{"compound": "manganese diboride", "space_group": "P6/mmm", "system": "Fe on the Mn site, substitution level 1/8", "method": "DFT (PBE)", "remark": "not the ground state", "substitutional energy [eV]": 0.70}
{"compound": "yttrium orthotantalate", "space_group": "P2₁", "system": "(100) slab, 5.1-Å-thick slab", "method": "HSE06@PBE", "CBM depth below vacuum [eV]": 3.21}
{"compound": "NiAs-type CrSb", "space_group": "P63/mmc", "system": "(10-10) surface, 10.4 Å film", "method": "DFT-LDA", "density of states within about 0.2 eV of the Fermi energy [states/eV per atom]": 0.497, "highest spin magnetic moment among all atomic sites [μB]": 3.328}
{"compound": "Li3Ga2AlS6", "space_group": "C2/m", "method": "SevenNet-0 (machine-learned potential)", "Hill-averaged shear modulus GH [GPa]": 29.11, "Hill Young's modulus EH [GPa]": 73.54, "ω_max(Γ) of the simulation cell [cm^-1]": 379.9, "Poisson's ratio from the Hill-averaged bulk and shear moduli": 0.263, "aggregate compressional wave velocity VP [km/s]": 5.347, "shear sound speed (polycrystalline) [km/s]": 3.032}
{"compound": "KScBr₄", "space_group": "Cmmm", "system": "(010) slab, 21.2-Å-thick slab", "method": "HSE06 hybrid DFT", "calculated minimum direct band gap [eV]": 3.759}
{"compound": "ferroelectric lithium metaniobate", "system": "(112̄0) slab, 7.7-Å-thick slab", "method": "HSE06@PBE", "calculated band-gap energy [eV]": 4.77, "observed": "bulk LiNbO3 (R3c): optical gap = 3.85 eV (single crystal, congruent composition, absorption edge at 322 nm)"}
{"compound": "D022 tantalum trialuminide", "system": "(100) slab, 3.8-Å-thick slab", "method": "RPBE", "WF [eV]": 3.91, "observed": "TaAl3 (phase not stated): work function = 3 eV (1500 K, approximate)"}
{"compound": "niobium(II) sulfide", "space_group": "P6̄m2", "system": "(112̄0) slab, 8.2-Å-thick slab", "method": "optB88-vdW", "WF [eV]": 4.34}
{"compound": "ordered Ga₀.₅Al₀.₅N", "space_group": "P3m1", "system": "(112̄0) slab, 9.5-Å-thick slab", "method": "HSE06@PBE", "ionization potential [eV]": 6.69}
{"compound": "3R-tantalum(IV) selenide", "system": "isolated sheet, 1L", "method": "PBE+D3(BJ)", "WF [eV]": 5.35, "observed": "TaSe2 (P63/mmc): work function = 5.5 eV (film, 4 layers, in-situ ultraviolet photoemission)"}
{"compound": "In₂Al₂PAs₃", "space_group": "Cm", "system": "(010) slab, 4.1-Å-thick slab", "method": "PBE0@PBE", "CBM depth below vacuum [eV]": 3.08}
{"compound": "TaNb2V3N6", "space_group": "P-6m2", "method": "revPBE", "remark": "doubtful: it includes the strain energy of another functional's geometry", "formation energy [eV per atom]": -1.16}
{"compound": "ordered Si₂.₅Ge₀.₅C₂", "space_group": "Cm", "system": "neutral Ge-on-C antisite (site 3 of 4), 30-atom host supercell", "method": "DFT (PBEsol)", "mean radial displacement of the defect's first coordination shell (positive outward) [Å]": 0.309, "largest displacement magnitude among host-lattice atoms [Å]": 0.349}
{"compound": "Ti5CN4", "space_group": "Immm", "system": "(010) surface, 8.5 Å film", "method": "r2SCAN meta-GGA", "remark": "doubtful: it includes the strain energy of another functional's geometry", "specific surface energy [J/m²]": 1.53}
{"compound": "anhydrite (anhydrous calcium sulfate)", "system": "(100) slab, 10.5-Å-thick slab", "method": "r2SCAN meta-GGA", "average nearest-neighbor distance [Å]": 1.620, "slab thickness between the outermost nuclei [Å]": 9.307, "shortest interatomic distance [Å]": 1.452}
{"compound": "ordered Pd₂Ge₀.₅Si₀.₅", "space_group": "C2/m", "system": "(100) slab, 13.2-Å-thick slab", "method": "DFT (PBE)", "density of states within about 0.2 eV of the Fermi energy [states/eV per atom]": 0.278}
{"compound": "Cs₃RbBr₂I₂", "space_group": "R3̄m", "method": "DFT (PBE)", "hole effective mass (harmonic mean over directions) [m₀]": 1.903}
{"compound": "dipotassium trisulfide", "space_group": "Cmc2₁", "system": "(100) slab, 14.7-Å-thick slab", "method": "PBE0@PBE", "CBM depth below vacuum [eV]": 2.68}
{"compound": "RhAuPb₄", "space_group": "I422", "system": "(100) slab, 10.4-Å-thick slab", "method": "DFT (PBE)", "density of states within about 0.2 eV of the Fermi energy [states/eV per atom]": 0.544}
{"compound": "diiron silicide", "space_group": "Fmmm", "method": "DFT (PBEsol)", "unit-cell parameter a [Å]": 3.762, "length of lattice vector b [Å]": 3.764, "unit-cell parameter c [Å]": 8.799, "ρ_calc [g/cm3]": 7.451, "average nearest-neighbor distance [Å]": 2.356, "mean separation ⟨d⟩ between iron and its 14 closest neighbors [Å]": 2.548, "observed": "Fe2Si (phase not stated): density = 7 g/cm³"}
{"compound": "B2 AlRu", "system": "(110) slab, 8.4-Å-thick slab", "method": "DFT-LDA", "specific surface energy [J/m²]": 2.58}
{"compound": "NKN", "space_group": "P4/mmm", "method": "PET-OMAD-S (machine-learned potential)", "V/N [Å^3/atom]": 12.5}
{"compound": "ZrFe₆Si₅Ge", "space_group": "P6̄m2", "method": "MACE-MPA-0 (machine-learned potential)", "remark": "not the ground state", "Hill-averaged shear modulus GH [GPa]": 101.5, "Hill Young's modulus EH [GPa]": 252.3, "ω_max(Γ) of the simulation cell [cm^-1]": 414.8, "enthalpy of mixing ΔH_mix from the P6/mmm end members ZrFe₆Ge₆ and ZrFe₆Si₆ [meV/atom]": -0.161, "Poisson's ratio from the Hill-averaged bulk and shear moduli": 0.243, "aggregate compressional wave velocity VP [km/s]": 6.777}
{"compound": "Cu2Sb-type manganese aluminum germanide", "space_group": "P4/nmm", "system": "(100) slab, 9.6-Å-thick slab", "method": "MACE-MPA-0 (machine-learned potential)", "specific surface energy [J/m²]": 1.42}